Simulation summary

bcc Li, (110) facet, 9.7 Å thick layer
functional: PBE
density of states within about 0.2 eV of the Fermi energy: 0.515 states/eV per atom

cubic Cs2ZrI6
functional: PET-OMat-S (machine-learned potential)
formation energy per atom: -1.41 eV per atom

bcc Mo, (111) facet, 6.3 Å thick layer
functional: LDA
density of states within about 0.2 eV of the Fermi energy: 1.062 states/eV per atom

monoclinic ordered Ge0.5Si0.5O2 in Pc, no. 7, (010) facet, 14.1 Å thick layer
functional: PBEsol
mean nearest-neighbour (NN) spacing: 1.647 Å
distance between the top and bottom atomic planes of the slab: 13.36 Å
shortest interatomic contact: 1.620 Å

orthorhombic ZrSc2N3 in Immm, no. 71
functional: PET-OMat-S (machine-learned potential)
Voigt–Reuss–Hill shear modulus: 153.9 GPa
Hill-averaged Young's modulus: 370.7 GPa
frequency of the highest optical mode at Γ in the computed cell: 539.2 cm-1
mixing energy relative to ZrN and ScN in the Fm-3m structure: -46.30 meV per atom
ν_H: 0.204
aggregate compressional wave velocity V_P: 8.862 km s⁻¹

hexagonal InMnO3 in P63/mmc, no. 194, neutral missing O atom (v_O) (3-fold site), 30-atom cell, μ_i = μ_i(pure element)
functional: vdW-DF
remark: not the ground state; doubtful: it includes the strain energy of another functional's geometry
formation enthalpy: 3.82 eV

cubic LiSc2Pt in Fm-3m, no. 225, (110) facet, 6.9 Å thick layer
functional: r²SCAN
electron work function: 3.50 eV

monoclinic Y2Hf2O7 in C2/m, no. 12, (010) facet, 14.1 Å thick layer
functional: HSE03
theoretical direct gap E_g,dir: 4.905 eV

γ-GaSe in R3m, no. 160, 2D form, 1-layer
functional: r2SCAN+D3(BJ)
theoretical band gap: 2.56 eV
lab value: GaSe (R3m): band gap = 2.3 eV (film, doped, 3 layers, 77 K, Scanning tunnelling spectroscopy)

trigonal ordered Mg0.5Zn0.5Se in P3m1, no. 156
functional: PBEsol
electron effective mass: 0.13 m_0

TaNbP2 in P-6m2
functional: PBE
remark: without LO-TO splitting
maximum zone-center phonon frequency (no LO-TO splitting): 393 cm-1

orthorhombic CaBi2 in Cmcm, no. 63, (001) facet, 9.0 Å thick layer
functional: PBE
density of states within about 0.2 eV of the Fermi energy: 0.432 states/eV per atom

2H-ZnSe, (10-10) facet, 14.0 Å thick layer
functional: Stillinger-Weber (force field)
surface energy: 0.82 J/m^2
lab value: ZnSe (F-43m): surface energy = 0.6 J/m² ((110) face, fracture energy, fracture experiments)

trigonal TiSiC2 in P3m1, no. 156, C-site P (P_C) (site 6 of 6), 1-in-18 replacement
functional: PBEsol
maximum site-projected spin moment: 0.101 μ_B

LiHg in R-3m
functional: PBEsol
a: 3.176 Å
unit-cell edge length c: 13.21 Å

rhombohedral ordered NiGe0.25Si0.75 in R3, no. 146, Ge-site Pb (Pb_Ge), 1-in-4 replacement
functional: r²SCAN
substitution energy: 2.14 eV

vacancy-ordered double perovskite Cs2MoCl6, neutral interstitial Cs (Cs_i), 36-atom cell, μ_i = μ_i(pure element)
functional: MACE-MPA-0 (machine-learned potential)
formation enthalpy: -2.12 eV

Co, (111) slab, roughly 8 Å in thickness, outermost Co sites occupied by Fe
functional: AM05
total magnetic moment per atom: 2.02 μB/atom

tetrataenite (NiFe), (110) facet, 5.2 Å thick layer
functional: PET-OMat-S (machine-learned potential)
surface energy: 2.49 J/m^2

R8 Ge in R-3
functional: rev-vdW-DF2
density of states within about 0.4 eV of the Fermi energy: 0.166 states/eV per atom

monoclinic CdHfO3 in C2/m, no. 12, (001) facet, 21.2 Å thick layer
functional: r²SCAN
theoretical band gap: 3.02 eV

rhombohedral Bi3Se4 in R-3m, no. 166, Bi-site Pb (Pb_Bi) (site 1 of 2), 1-in-12 replacement
functional: PBE+D3(BJ)
remark: doubtful
density of states within about 0.4 eV of the Fermi energy: 0.297 states/eV per atom

TiNb in Cmmm, (100) surface, 9.8 Å film
functional: revPBE+SOC
density of states within about 0.2 eV of the Fermi energy: 1.478 states/eV per atom

hexagonal TiMoS4 in P-6m2, no. 187
functional: r2SCAN+D3(BJ)
formation energy per atom: -1.22 eV per atom

orthorhombic ordered Sc0.6Al0.2In0.2N in Imm2, no. 44
functional: LDA
hole eff. mass (directional harmonic avg.): 0.492 m_0
mixing energy relative to Sc3In2N5 and Sc3Al2N5 in the Immm structure: 9.266 meV per atom

trigonal Bi5SbTe5Se in P3m1, no. 156
functional: PBE+D3(BJ)
mixing energy relative to Bi6Te5Se and Sb6Te5Se in the P3m1 structure: 6.771 meV per atom

orthorhombic ScCoSn in Fmmm, no. 69
functional: PBEsol
remark: without LO-TO splitting
maximum zone-center phonon frequency (no LO-TO splitting): 242 cm-1

trigonal CaSbAsO6 in P312, no. 149
functional: PBE+D3
mixing energy relative to CaSb2O6 and CaAs2O6 in the P-31m structure: 15.86 meV per atom

orthorhombic ordered NiGe0.5Si0.5 in Pmc21, no. 26, (010) facet, 5.6 Å thick layer
functional: PBEsol
surface energy: 2.22 J/m^2

monoclinic SiGe2N4 in P21/m, no. 11
functional: PBEsol
formation energy per atom: -0.50 eV per atom

TiHf2S6, sheet
functional: r²SCAN
electron affinity χ: 5.59 eV

monoclinic MgCdZnO3 in P21/m, no. 11
functional: PBEsol
atomic volume: 10.7 Å³ per atom